Fe2Mo3O8 (space group Cmc21, #36) was studied in r2SCAN+U, where its band gap pressure coefficient equals -18.0 meV/GPa, its theoretical band gap volume deformation potential equals 3.21 eV, its theoretical volume deformation potential of the minimum direct band gap equals 3.30 eV, its log-log slope of magnetic moment versus volume equals 0.05 and its K equals 178 GPa. Measurements on Fe2Mo3O8 (P63mc) find a bulk modulus of 138.4 GPa (295 K, synchrotron powder XRD in a diamond anvil cell).